DFT results

| formula | symmetry | case | method | result | expt. |
|---|---|---|---|---|---|
| SnCdSe2 | - | 2D slab | HSE06@PBE | calculated min. direct gap 1.244 eV | - |
| Cd5Zn2Se2Te5 | R3m | - | LDA | calculated min. direct gap 0.151 eV | - |
| AgInS2 | R-3m, No. 166 | at a pressure of 8 GPa | HSE06 | calculated min. direct gap 0.827 eV | AgInS2 (chalcopyrite, I-42d) at ambient pressure: band gap = 1.9 eV |
| HgInTeI | P3m1 | +0.8% biaxial strain in the (0001) plane | DD-RSH-CAM | calculated min. direct gap 1.549 eV | - |
| ordered Cs0.5Rb0.5BrI2 | R-3m, No. 166 | - | MS0 | calculated min. direct gap 2.200 eV | - |
| BaAl2ZrO6 | P4/mmm, No. 123 | - | evGW0@r2SCAN | calculated min. direct gap 3.809 eV | - |
| C14H14N4O6 | P-1, No. 2 | at a pressure of 3 GPa | HSE06+D3(BJ) | calculated min. direct gap 3.542 eV | - |
| LuTaS4 | P2/c | - | PBE0 | calculated min. direct gap 2.549 eV; median of the optical transition energies 5.948 eV | - |
| C36H30Se6 | P-1, No. 2 | - | HSE06+D3 | calculated min. direct gap 1.860 eV | - |
| GaInO3 | R3m, No. 160 | - | PBEsol | calculated min. direct gap 0.733 eV | GaInO3 (β-Ga2O3 type, C2/m): band gap = 3.3 eV (approximate) |
| CdBi2O4 | C2/m, No. 12 | - | HISS | calculated min. direct gap 3.545 eV; direction-averaged hole mass m_h (harmonic mean) 0.931 m_0 | - |
| rock-salt ZnO | Fm-3m | +1.5% uniaxial strain along [001] | HSE06 | calculated min. direct gap 3.814 eV; elastic strain energy 0.900 meV atom⁻¹; uniaxial tensile stress (negative in compression) 1.966 GPa | unstrained ZnO (P63mc): band gap = 3.35 eV (300 K) |
| Pb2HgS2I2 | C2/m | - | LDA | calculated min. direct gap 1.944 eV | - |
| Si6H16O4P2 | P-1, No. 2 | - | HSE06+D3(BJ) | calculated min. direct gap 4.706 eV; direction-averaged hole mass m_h (harmonic mean) 1.757 m_0 | - |
| C22F14 | C2/m, No. 12 | at a pressure of 8 GPa | DD-r2SCANH | calculated min. direct gap 3.715 eV | C22F14 (P21/c): optical gap = 1.78 eV (film, spectroscopic ellipsometry) |
| Li2SiS3 | Cmc21, No. 36 | - | HSE06 | calculated min. direct gap 4.406 eV | - |